DFT results

formula & space group & observed & functional & volume per atom [Å3/atom] \\
\hline
cubic Hf$_2$Rh$_3$In$_2$ & Pn-3m, No. 224 & - & r2SCAN meta-GGA & 19 \\
orthorhombic Ti$_2$AlGe$_3$ & Amm2, No. 38 & - & r2SCAN meta-GGA & 16 \\
orthorhombic KV$_3$O$_7$ & Pmmn, No. 59 & - & r2SCAN+U & 15 \\
tetragonal Cu$_{16}$NbP$_{15}$N$_{32}$ & I-4, No. 82 & - & HSE06 hybrid DFT & 10 \\
monoclinic Ni$_2$InGe & P2$_1$/c, No. 14 & - & r2SCAN meta-GGA & 15 \\
Co2ErSi2 & I4/mmm & volume 14.56 Å³/atom (295 K, diffraction) & r2SCAN meta-GGA & 14 \\
KNdO2 & R-3m & - & HSE06 hybrid DFT & 18 \\
orthorhombic CaCTeO$_5$ & Pbca, No. 61 & volume 12.92 Å³/atom (diffraction) & r2SCAN+rVV10 & 13 \\
orthorhombic Ge$_4$Se$_9$ & Pca2$_1$, No. 29 & volume 28.94 Å³/atom (291 K, diffraction) & r2SCAN+D4 & 30 \\
orthorhombic Pb$_{16}$Ti$_{15}$MoO$_{48}$ & Fmm2, No. 42 & - & r2SCAN meta-GGA & 13 \\
orthorhombic Rh$_4$Pt & Immm, No. 71 & - & r2SCAN meta-GGA & 14 \\
ScAuAl & P-62c & - & r2SCAN+rVV10 & 18 \\
monoclinic Gd$_{12}$Nb$_3$PO$_{28}$ & C2/m, No. 12 & - & r2SCAN meta-GGA & 13 \\
orthorhombic Y$_2$Rh$_2$Zn & Immm, No. 71 & - & r2SCAN+rVV10 & 20 \\
Cd4Te2SeS & I-4 & - & r2SCAN+rVV10 & 30 \\
Ti2Mn4Al3 & I4/mmm & - & r2SCAN meta-GGA & 15 \\